Ni$_{3}$Ga$_{3}$Pb in No. 164 was studied in r²SCAN, where its energy of formation equals -0.29 eV per atom.
Within r²SCAN, the FeNiP (10$\bar{1}$0) surface in No. 189 is found to have a work function of 4.58 eV.
Fe$_{2}$AlB$_{4}$ in No. 71 was studied in r²SCAN, where its largest atomic moment equals 2.10 μB, its magnetisation equals 0.00 T, its size of the spin polarisation at Fermi level equals 0.00 % and its lead of parallel spins over the best other order equals -7 meV per magnetic atom.
SrMg15O16 in Im-3m was studied in HSE06, where its calculated band gap equals 6.07 eV.
In the lab, Cs2NaCrF6 (R-3m) shows a volume of 16.88 Å³/atom (diffraction). Cs$_{2}$NaCrF$_{6}$ in No. 166 was studied in r²SCAN+U, where its volume equals 17.0 Å³ per atom.
GaAl(BO$_{3}$)$_{2}$ in No. 13 was studied in HSE06, where its calculated least direct gap equals 7.01 eV and its calculated band gap with spin-orbit coupling equals 7.01 eV.
Within r²SCAN, Ag$_{3}$Al$_{2}$C in No. 194 is found to have an energy of formation of 0.01 eV per atom.
the MgBe$_{3}$O$_{4}$ (102) surface in No. 121 was studied in r²SCAN, where its surface energy equals 1.30 J/m².
Within r²SCAN+U, Ba4La2Fe3GaO12F2 in Pmma is found to have a calculated band gap of 1.97 eV.
As measured, Mg2PN3 (Cmc21) has a volume of 10.87 Å³/atom (diffraction). Within r²SCAN+rVV10, Mg2PN3 in Cmc21 is found to have a volume of 10.7 Å³ per atom.
Ba2WO5 in Pnma was studied in Slack's formula on r²SCAN's elastic constants, where its lattice thermal conductivity at 300 K by Slack's formula equals 2.6 W/(m K).
the NiRh$_{3}$Pt$_{2}$ (103) surface in No. 123 was studied in r²SCAN, where its surface energy equals 2.01 J/m².
CaMgAsI in No. 166 was studied in HSE06, where its calculated least direct gap equals 3.23 eV.
Measurements on CuAu (tetra-auricupride, P4/mmm) find a density of 15.03 g/cm³. Within r²SCAN, CuAu in Cmmm is found to have a density of 14.92 g/cm³, a cohesive energy of 3.72 eV/atom and a states at Fermi level of 0.286 per eV per atom.
Within r²SCAN+rVV10, RbYTe2 in R-3m is found to have a density of 4.83 g/cm³, an energy above competing phases of -141 meV/atom and a cohesive energy of 4.19 eV/atom.
Within r²SCAN, the HfBe$_{2}$C$_{2}$ (01$\bar{1}$1) surface in No. 164 is found to have a surface energy of 1.55 J/m².
Sc$_{4}$Hf$_{3}$N$_{8}$ in No. 139 was studied in r²SCAN, where its density equals 7.55 g/cm³, its energy above competing phases equals 115 meV/atom, its cohesive energy equals 6.83 eV/atom and its states at Fermi level equals 0.05 per eV per atom.
Within HSE06, HoZnAsO in No. 166 is found to have a volume of 17.3 Å³ per atom.
HfTi$_{2}$C$_{2}$Bi in No. 194 was studied in r²SCAN, where its density equals 9.54 g/cm³, its energy above competing phases equals 31 meV/atom, its cohesive energy equals 6.32 eV/atom and its states at Fermi level equals 0.43 per eV per atom.
Within HSE06, GeSi$_{2}$O$_{6}$ in No. 15 is found to have a calculated band gap of 6.62 eV.
Within r²SCAN, NaMg$_{2}$Al$_{2}$PTe$_{4}$ in No. 4 is found to have a net moment of 0.00 μB per atom.
Ag$_{3}$BS$_{3}$ in No. 161 was studied in r²SCAN, where its net moment equals 0.00 μB per atom.
Ru$_{3}$Rh in No. 11 was studied in r²SCAN, where its net moment equals 0.00 μB per atom.
Within r²SCAN, PdZn$_{2}$ in No. 180 is found to have a density of 9.36 g/cm³, a cohesive energy of 2.77 eV/atom and a states at Fermi level of 0.312 per eV per atom.